Simulation summary

Calculations on K2FeRuO6 (space group Fm-3m) (SL with (m, n) = (1, 1)) with r2SCAN (remark: doubtful) yield an E_f of -1.39 eV per atom.

Calculations on YInN (space group P3m1) (SL with (m, n) = (4, 4)) with WC (remark: doubtful: it includes the strain energy of another functional's geometry) yield an E_f of -0.70 eV per atom.

With LDA, we obtain for TiNbIr2SiGe (space group P-6m2) (SL with (m, n) = (2, 2)) (remark: doubtful: the cell's symmetry or starting geometry may have kept it from a lower structure) an E_f of -0.76 eV per atom.

With PBEsol, we obtain for Ag2CuNi (space group Cmmm) (SL with (m, n) = (1, 1)) an E_f of 0.13 eV per atom.

Calculations on ordered IrRh2Al1.5Ga1.5 (space group Pmmm) (SL with (m, n) = (2, 2)) with r2SCAN yield an E_f of -0.88 eV per atom.

Calculations on LiLaCu2P2 (space group P-3m1) with PET-MAD-S 1.6 (machine-learned potential) yield an E_f of -0.91 eV per atom.

With rMS-RPBEl, we obtain for ordered Zr0.5Ti0.5Ge2 (space group Amm2) (remark: doubtful: it includes the strain energy of another functional's geometry) an E_f of -0.57 eV per atom.

Calculations on Hf2Al (space group Cmcm) with r2SCAN+SOC (remark: doubtful: it includes the strain energy of another functional's geometry) yield an E_f of -0.26 eV per atom.

With MS-PBEl, we obtain for TiCo2CuAlGa (space group Pmm2) (SL with (m, n) = (1, 1)) (remark: doubtful: it includes the strain energy of another functional's geometry) an E_f of -0.37 eV per atom.

With vdW-DF2, we obtain for SnSiC (space group I-4m2) an E_f of 0.70 eV per atom.

Calculations on Fe4Pt6CoNi (space group P4/mmm) (SL with (m, n) = (1, 1)) with r2SCAN+rVV10 (remark: doubtful: it includes the strain energy of another functional's geometry) yield an E_f of -0.26 eV per atom.

Calculations on Na2RhSbSe4 (space group P2/m) (1 + 1 superlattice) with r2SCAN yield an E_f of -0.70 eV per atom.

Calculations on TaPdPtNi (space group P4/nmm) (1 + 1 superlattice) with PBEsol yield an E_f of -0.56 eV per atom.

Calculations on ScNi (space group Pm-3m) with HSE06 (remark: doubtful: it includes the strain energy of another functional's geometry) yield an E_f of -0.50 eV per atom. As measured, it has a formation enthalpy of -89.3 kJ/mol (give or take 0.024, by direct synthesis calorimetry).

Calculations on Mn2Co4AlGe (space group P4/nmm) (SL with (m, n) = (2, 2)) with PBEsol yield an E_f of -0.33 eV per atom.

Calculations on B2 IrAl (space group Pm-3m) with SCAN yield an E_f of -1.19 eV per atom. Experiment gives IrAl (Pm-3m) a formation enthalpy of -185 kJ/mol (give or take 0.018, by direct synthesis calorimetry).

Calculations on Li3AgH4Se2S2 (space group P1) (SL with (m, n) = (1, 1)) with PET-OMat-S (machine-learned potential) yield an E_f of -0.57 eV per atom.

Calculations on CdZn2BiSb (space group P3m1) (SL with (m, n) = (1, 1)) with SevenNet-0 (machine-learned potential) yield an E_f of 0.04 eV per atom.

Calculations on Hf2OsIn3 (space group P6_3/mmc) with PBEsol yield an E_f of 0.01 eV per atom.

Calculations on Sc4Mn2Fe2Si3Ge (space group Pm) (4 + 4 superlattice) with PET-OMat-S (machine-learned potential) yield an E_f of -0.62 eV per atom.

Calculations on AsTe (space group Fm-3m) with RPA@PBEsol (remark: doubtful: it includes the strain energy of another functional's geometry) yield an E_f of 0.14 eV per atom.

With MACE-MPA-0 (machine-learned potential), we obtain for In3P2As (space group I-4m2) an E_f of -0.24 eV per atom.

With TM, we obtain for ordered Zr0.5Ti0.5SeS (space group P2/m) (SL with (m, n) = (2, 2)) (remark: doubtful: it includes the strain energy of another functional's geometry) an E_f of -1.40 eV per atom.

With TPSS, we obtain for Th2SnPbS6 (space group Pm) (SL with (m, n) = (1, 1)) (remark: doubtful: it includes the strain energy of another functional's geometry) an E_f of -1.43 eV per atom.

Calculations on HgP2 (space group P6_3/mmc) with mBEEF (remark: doubtful: it includes the strain energy of another functional's geometry) yield an E_f of 0.10 eV per atom.

With MS1, we obtain for Zn2Pt3 (space group R-3m) (remark: doubtful: it includes the strain energy of another functional's geometry) an E_f of -0.17 eV per atom.

Calculations on ordered SnS0.5Se1.25Te0.25 (space group P3m1) with r2SCAN-L (remark: doubtful: it includes the strain energy of another functional's geometry) yield an E_f of -0.37 eV per atom.

With rSCAN, we obtain for PbSiGe6C2 (space group Imm2) (SL with (m, n) = (1, 1)) (remark: doubtful: it includes the strain energy of another functional's geometry) an E_f of 0.49 eV per atom.

Calculations on AgSbSe (space group Pnma) with PET-OMat-S (machine-learned potential) yield an E_f of -0.11 eV per atom.

Calculations on Na2SrSeS (space group P-3m1) (SL with (m, n) = (4, 4)) with WC (remark: doubtful: it includes the strain energy of another functional's geometry) yield an E_f of -1.57 eV per atom.

Calculations on Co2NiCuAl4 (space group Pmm2) with PBEsol yield an E_f of -0.53 eV per atom.

With PET-OMat-S (machine-learned potential), we obtain for CrB-type VB (space group Cmcm) an E_f of -0.84 eV per atom. As measured, it has a formation enthalpy of -138.49 kJ/mol (298 K).